{"formula": "Cu (copper)", "experiment": "volume 11.79 Å³/atom (293 K, diffraction)", "xc": "MEAM (force field)", "volume [Å³ per atom]": 12}
{"formula": "(100)-oriented monoclinic VReSi4 surface", "sg": "No. 12", "case": "7.7 Å film", "xc": "GGA-PBEsol", "E_vac − E_F [eV]": 4.5}
{"formula": "Cd2AlGa3S8", "sg": "C2", "xc": "r²SCAN", "E_mix (ref. CdGa2S4 and CdAl2S4, both I-4) [meV/atom]": 0.586}
{"formula": "orthorhombic ordered WSe1.5Te0.5", "sg": "No. 31", "case": "2D sheet, 1 layer", "xc": "PET-OMAD-S (machine-learned potential)", "remark": "doubtful: it includes the strain energy of another functional's geometry", "E_form [eV atom⁻¹]": -0.4}
{"formula": "(110)-oriented zinc-blende boron phosphide surface", "case": "6.4 Å film", "experiment": "BP (F-43m): smallest direct gap 4.25 eV (film, photo- and electroreflectance)", "xc": "GGA-PBE", "calculated minimum vertical band gap [eV]": 1.511}
{"formula": "(010)-oriented monoclinic ordered Ga0.75Al0.25As surface", "sg": "No. 8", "case": "4.1 Å film", "xc": "AM05", "E_vac − E_VBM [eV]": 5.2}
{"formula": "rhombohedral LaY2AlO6", "sg": "No. 146", "case": "N atom occupying an O lattice site (N_O) (next to 1 Al, 1 La and 2 Y), 8.33% N", "xc": "GGA-PBEsol", "total magnetization of the cell [μB]": 0.998, "largest local spin magnetic moment μ_spin [μB]": 0.479}
{"formula": "trigonal S (sulphur)", "sg": "No. 152", "experiment": "S (α, orthorhombic, Fddd): refractive index 2.0377 (at 589 nm, orthorhombic)", "xc": "PBE+D3(BJ)", "average high-frequency dielectric constant": 5.973, "zero-frequency electronic refractive index (directional average)": 2.444}
{"formula": "LuReNiAl", "sg": "F-43m", "xc": "GGA-PBEsol", "E_form [eV atom⁻¹]": 0.0}
{"formula": "triclinic TaNb5O15", "sg": "No. 1", "xc": "MACE-MPA-0 (machine-learned potential)", "S-wave velocity of the polycrystalline material [km s⁻¹]": 2.782, "θ_D from elastic constants [K]": 388.0}
{"formula": "TaNi3", "sg": "Pmmn", "case": "(100) surface, 6.4 Å film", "xc": "DFT-LDA", "mean density of states in a window of roughly ±0.2 eV centred on E_F [states/eV per atom]": 0.460}
{"formula": "stannite-type Cu2FeGeS4", "case": "neutral missing Ge atom (v_Ge), 32-atom cell", "xc": "r²SCAN", "remark": "not the ground state", "mean density of states in a window of roughly ±0.4 eV centred on E_F [states/eV per atom]": 0.320, "spin polarization around the Fermi energy [%]": 24.39, "total magnetization of the cell [μB]": 15.79, "largest local spin magnetic moment μ_spin [μB]": 3.274}
{"formula": "CuO", "sg": "P42/mmc", "case": "N substituting for O, 25% N", "xc": "DFT-LDA", "lattice parameter a [Å]": 2.852, "cell parameter along the c axis [Å]": 5.023, "doped-site bond distance d_avg, averaged over the 4 nearest neighbours [Å]": 1.871, "relative change in volume per atom [%]": -1.259}
{"formula": "monoclinic AgAl", "sg": "No. 6", "case": "Ga atom occupying an Al lattice site (Ga_Al) (site 2 of 4), 1 in 16", "xc": "optB88-vdW", "mean density of states in a window of roughly ±0.4 eV centred on E_F [states/eV per atom]": 0.309}
{"formula": "rhombohedral SnSi3C2Ge2", "sg": "No. 160", "case": "Bi atom occupying a Sn lattice site (Bi_Sn), 1 in 4", "xc": "PBE+D3", "remark": "doubtful: it includes the strain energy of another functional's geometry", "substitution energy E_sub [eV]": 1.7}
{"formula": "(100)-oriented orthorhombic Pb2SnSe3 surface", "sg": "No. 71", "case": "10.7 Å film", "xc": "PET-MAD-S 1.6 (machine-learned potential)", "surface energy σ [J m⁻²]": 0.5}
{"formula": "monoclinic MoSSe", "sg": "No. 8", "case": "2D sheet, 1 layer", "experiment": "MoSSe (P3m1): optical gap 1.68 eV (film, 1 layer, photoluminescence)", "xc": "PBE+D3(BJ)", "calculated band-gap energy [eV]": 1.6}
{"formula": "orthorhombic Mo3B", "sg": "No. 63", "xc": "GGA-PBE", "mean density of states in a window of roughly ±0.4 eV centred on E_F [states/eV per atom]": 0.657}
{"formula": "monoclinic ordered W0.5Mo0.5O3", "sg": "No. 6", "case": "2D sheet, 1 layer", "xc": "optB88-vdW", "remark": "doubtful", "E_vac − E_VBM [eV]": 8.8}
{"formula": "(11-20)-oriented rhombohedral ZrNbC2 surface", "sg": "No. 166", "case": "4.8 Å film", "xc": "SevenNet-0 (machine-learned potential)", "surface energy σ [J m⁻²]": 3.0}
{"formula": "(110)-oriented zinc-blende aluminum nitride surface", "case": "4.7 Å film", "experiment": "AlN (P63mc): electron affinity 1.9 eV", "xc": "HSE03", "CBM depth below vacuum [eV]": 3.3}
{"formula": "orthorhombic Y2Sc2In3N7", "sg": "No. 44", "case": "C atom occupying a N lattice site (C_N) (site 1 of 7), 14.3% C", "xc": "HSE03", "remark": "doubtful", "calculated maximum gap around the Fermi energy [eV]": 0.736, "total magnetization of the cell [μB]": 0.383, "largest local spin magnetic moment μ_spin [μB]": 0.164}
{"formula": "In5P4As", "sg": "Imm2", "case": "(100) surface, 4.2 Å film", "xc": "HSE06@PBE", "CBM depth below vacuum [eV]": 3.4}
{"formula": "Pb2SSe", "sg": "R-3m", "xc": "GGA-PBEsol", "lattice parameter a [Å]": 4.238, "cell parameter along the c axis [Å]": 20.75, "crystal density [g/cm3]": 8.109, "mean distance to the closest neighbouring atom [Å]": 2.977, "separation of the closest pair of atoms [Å]": 2.958}